In experiments on NiSb2 (Pnnm), the volume is 19.00 Å³/atom (diffraction). Calculations on nisbite (nickel diantimonide) with PBEsol yield a volume of 20.6 Å³ per atom.
Calculations on ZrHf3O8 (C2/m) with MACE-MPA-0 (machine-learned potential) yield a volume of 12.9 Å³ per atom.
With PBEsol, we obtain for Al1 B2 Re2 (Cmmm) a volume of 10.5 Å³ per atom.
With LDA, we obtain for Zn2SeTe (P3m1) a volume of 24.4 Å³ per atom.
Calculations on Ge2 Ni1 Pt1 (P21/m) with MACE-MPA-0 (machine-learned potential) yield a volume of 15.4 Å³ per atom.
Calculations on Hf1 O8 Sn1 Ti2 (C2) with r²SCAN yield a volume of 10.6 Å³ per atom.
With PET-OMat-S (machine-learned potential), we obtain for Mo2 Nb2 W1 (R-3m) a volume of 16.8 Å³ per atom.
Calculations on Li2 Nb1 O6 Ta1 (R3) with r²SCAN yield a volume of 10.5 Å³ per atom.
Calculations on Hf1 O8 Ti1 Zr2 (C222) with PBE yield a volume of 13.7 Å³ per atom.
With PBEsol, we obtain for AlV (P-6m2) a volume of 14.2 Å³ per atom.
Calculations on C1 Re2 Si1 Y1 (Cmcm) with PBEsol yield a volume of 15.3 Å³ per atom.
With PET-MAD-S 1.6+D3(BJ) (machine-learned potential), we obtain for Ge1 S4 Sn1 (P2/m) a volume of 21.3 Å³ per atom.
As measured, SbAs (R-3m) has a volume of 25.35 Å³/atom (diffraction). With PBEsol, we obtain for antimony arsenide (R3m) a volume of 25.0 Å³ per atom.
With r²SCAN, we obtain for LaScTa2O8 (I-4) a volume of 12.5 Å³ per atom.
With PET-OMat-S (machine-learned potential), we obtain for Bi1 Na1 P2 Se6 (P21) a volume of 26.9 Å³ per atom.
Calculations on Nb1 O12 Sn1 Sr4 Ti2 (I4/mmm) with PBE yield a volume of 13.1 Å³ per atom.
With revPBE, we obtain for Co1 Cu1 In8 Pd2 (P422) a volume of 21.2 Å³ per atom.
Measurements on Au3 Cu1 (Pm-3m) find a volume of 15.76 Å³/atom (diffraction). With PET-OMAD-S (machine-learned potential), we obtain for Au3 Cu1 (P4/mmm) a volume of 15.6 Å³ per atom.
Experimentally, VO2 (P42/mnm) has a volume of 9.77 Å³/atom (diffraction). With LDA, we obtain for vanadium dioxide(R) a volume of 9.4 Å³ per atom.
Calculations on Li1 Pd3 Pt6 (Pm) with PET-OMat-S (machine-learned potential) yield a volume of 15.2 Å³ per atom.
As measured, CaMoO4 (I41/a) has a volume of 12.98 Å³/atom (diffraction). Calculations on calcium molybdate (I41/a) with r²SCAN yield a volume of 13.0 Å³ per atom.
With MACE-MPA-0 (machine-learned potential), we obtain for Ge1 Mg2 N4 Si1 (P21) a volume of 11.5 Å³ per atom.
With WC, we obtain for HfTiGe2O8 (I-4m2) a volume of 11.1 Å³ per atom.
As measured, AlTaO4 (C2/m) has a volume of 11.73 Å³/atom (diffraction). With PBE, we obtain for aluminum tantalate (C2/m) a volume of 12.0 Å³ per atom.
Calculations on Li2MgSnGe2 (R3m) with PBE yield a volume of 21.6 Å³ per atom.
With SevenNet-0 (machine-learned potential), we obtain for Al3 Zn2 (C2/m) a volume of 16.2 Å³ per atom.
Experimentally, CaSO4 (Cmcm) has a volume of 12.73 Å³/atom (diffraction). With SevenNet-l3i5 (machine-learned potential), we obtain for calcium sulfate (F-43m) a volume of 25.7 Å³ per atom.
Calculations on Ca6 Ge1 O2 Si1 (Imm2) with SevenNet-0+D3(BJ) (machine-learned potential) yield a volume of 20.4 Å³ per atom.
With PBEsol, we obtain for CdHgZr2S6 (R32) a volume of 22.1 Å³ per atom.
With PBEsol, we obtain for VTaGeSi3 (P4mm) a volume of 13.9 Å³ per atom.
As measured, CdO (Fm-3m) has a volume of 12.94 Å³/atom (diffraction). Calculations on B1 cadmium oxide with SevenNet-l3i5 (machine-learned potential) yield a volume of 13.7 Å³ per atom.
When GaP (F-43m) is measured, the volume is 20.24 Å³/atom (diffraction). With r²SCAN, we obtain for zinc-blende GaP (F-43m) a volume of 20.3 Å³ per atom.